{"formula": "InGa2AlAs4", "sg": "R3m", "xc": "rev-vdW-DF2", "remark": "doubtful: the gap is so narrow that the bands may be crossed or inverted", "computed band-gap energy [eV]": 0.1}
{"formula": "Al2Ru", "sg": "Pmmm", "lab value": "Al2Ru (Fddd): band gap 0.3 eV (polycrystal, 95% dense, Arrhenius fit of resistivity above 500 K)", "xc": "HSE06", "computed band-gap energy [eV]": 0.0}
{"formula": "AlBN2", "sg": "Cm", "case": "(001)-plane biaxial strain: +1.5%, cell clamped out of plane", "xc": "rev-vdW-DF2", "computed band-gap energy [eV]": 2.9}
{"formula": "PbO", "sg": "Pmn21", "lab value": "PbO (phase not stated): band gap 2.8 eV", "xc": "LDA", "computed band-gap energy [eV]": 1.6}
{"formula": "rhombohedral Ba2BiSbO6", "xc": "HISS", "computed band-gap energy [eV]": 3.6}
{"formula": "Cu2Sc2STe3", "sg": "C2", "xc": "PBEsol0+SOC", "computed band-gap energy [eV]": 0.7}
{"formula": "TaNbRu3", "sg": "Cmcm", "xc": "SCAN+rVV10", "computed band-gap energy [eV]": 0.0}
{"formula": "3R-MoSSe", "case": "under biaxial strain of -1.5% in the (0001) plane", "lab value": "MoSSe (P3m1): band gap 1.96 eV (film, 1 layer, 13 K, scanning tunnelling spectroscopy)", "xc": "r²SCAN+rVV10", "computed band-gap energy [eV]": 1.0}
{"formula": "CoNiGeSi", "sg": "Pmc21", "case": "on the lattice of PdNiGeSi", "xc": "HSE06", "computed band-gap energy [eV]": 0.0}
{"formula": "CaYCuAl", "sg": "F-43m", "case": "in the unit cell of CaYCuGa", "xc": "PBEsol", "computed band-gap energy [eV]": 0.0}
{"formula": "SbNO", "sg": "Cc", "xc": "PBEsol", "computed band-gap energy [eV]": 1.3}
{"formula": "Ni2AuAg", "sg": "Fm-3m", "case": "in the unit cell of Ni2AuSn", "xc": "r2SCAN", "computed band-gap energy [eV]": 0.0}
{"formula": "BCl", "sg": "P42/nmc", "case": "at 1.5 GPa", "xc": "HSE06+D3", "computed band-gap energy [eV]": 4.0}
{"formula": "Mg2Cd2S3Se", "sg": "Cm", "xc": "TASK", "computed band-gap energy [eV]": 3.7}
{"formula": "TiSn3S3Se5", "sg": "P3m1", "case": "uniaxial strain ε = -0.8% along [1-100]", "xc": "HISS", "remark": "doubtful: the cells may differ in a second way, such as a distortion that only some of them made, so their differences needn't come from the stated change", "computed band-gap energy [eV]": 1.2}
{"formula": "W3Ta", "sg": "Pmm2", "xc": "HSE06", "computed band-gap energy [eV]": 0.0}
{"formula": "NaMgSb", "sg": "F-43m", "xc": "MN15-L", "computed band-gap energy [eV]": 1.4}
{"formula": "HfPd5Al", "sg": "P4/mmm", "xc": "rSCAN", "computed band-gap energy [eV]": 0.0}
{"formula": "LuSc2Ga2N5", "sg": "R-3m", "xc": "DD-r²SCANH", "computed band-gap energy [eV]": 2.1}
{"formula": "Ni2CuSi", "sg": "I4/mmm", "xc": "MVS", "computed band-gap energy [eV]": 0.0}
{"formula": "Ta8Al", "sg": "I4/mmm", "case": "under biaxial strain of +0.5% in the (001) plane", "xc": "HSE06", "computed band-gap energy [eV]": 0.0}
{"formula": "Bi2TlO4F", "sg": "C2/m", "xc": "HSE06", "computed band-gap energy [eV]": 2.6}
{"formula": "C15 TaV2", "sg": "Fd-3m", "case": "uniaxial strain ε = -1% along [110]", "lab value": "unstrained TaV2 (C-15, Fd-3m): band gap 0 eV (a metal, no gap)", "xc": "PBEsol", "computed band-gap energy [eV]": 0.0}
{"formula": "Zr2Cd3", "sg": "P4/nmm", "xc": "LDA", "computed band-gap energy [eV]": 0.0}
{"formula": "Al3BAs4", "sg": "Pmm2", "xc": "M05", "computed band-gap energy [eV]": 2.4}
{"formula": "AgCuTlInS4", "sg": "I-4", "case": "in the unit cell of AgCuTlInSe4", "xc": "WC", "computed band-gap energy [eV]": 0.0}
{"formula": "In3Al2N3P2", "sg": "R3m", "xc": "TASK", "computed band-gap energy [eV]": 0.0}
{"formula": "Sc6Ga2N", "sg": "Fm-3m", "case": "under biaxial strain of -0.5% in the (001) plane", "xc": "HSE06", "computed band-gap energy [eV]": 0.0}
{"formula": "LiAuH2", "sg": "R-3m", "case": "uniaxial strain ε = +3% along [0001]", "xc": "optB88-vdW", "computed band-gap energy [eV]": 0.7}
{"formula": "Pt2Cl5F3", "sg": "Cm", "xc": "HSE06", "computed band-gap energy [eV]": 2.0}
{"formula": "Au2SnCuIn2", "sg": "C2", "xc": "r²SCAN-L", "computed band-gap energy [eV]": 0.0}
{"formula": "Rb2NbSeCl5", "sg": "I4mm", "case": "P = 6 GPa", "xc": "r²SCAN+D3(BJ)", "computed band-gap energy [eV]": 1.5}